Simulation summary

Compound  Symmetry  Case  Theory  Remark  Result  lab value
orthorhombic CoNi4Ru3  Cmm2, orthorhombic  -  PET-OMat-S (machine-learned potential)  -  ΔEf 0.1 eV atom⁻¹  -
hexagonal CTa  P6_3/mmc, hexagonal  -  LDA  -  atomic volume 13 Å³/atom  CTa (Fm-3m): volume = 11.04 Å³/atom (diffraction)
tetragonal Co2Ga2IrMn2Pd  P-4m2, tetragonal  +1.2% (001) biaxial strain  PBEsol+DMFT  -  maximum PM-phase persistent d-shell moment 3.684 μB; maximum equal-time d-shell moment 3.823 μB  -
monoclinic C5FeO5  C2/c, monoclinic  at p = 4.5 GPa  rVV10  without LO-TO splitting  top zone-centre optical mode 2094 cm^-1  C5FeO5 (C2/c) at ambient pressure: highest zone-centre phonon = 2116 cm⁻¹ (120 K, Raman spectroscopy)
Ag6SbPTe6  R3m  -  MACE-MPA-0 (machine-learned potential)  -  bulk modulus B0 27 GPa  -
triclinic C8H6N2O2Se4  P-1, triclinic  lattice fixed to that of C8H6N2O2S4  HSE06+D3(BJ)  -  theoretical minimum direct band gap 1.276 eV  -
tetragonal GeSi3Sr2Zn4  P-4m2, tetragonal  -  PET-MAD-S 1.6 (machine-learned potential)  -  bulk modulus B0 64 GPa  -
orthorhombic Al2CoSn  Cmcm, orthorhombic  -  MACE-MPA-0 (machine-learned potential)  without LO-TO splitting  top zone-centre optical mode 291 cm^-1  -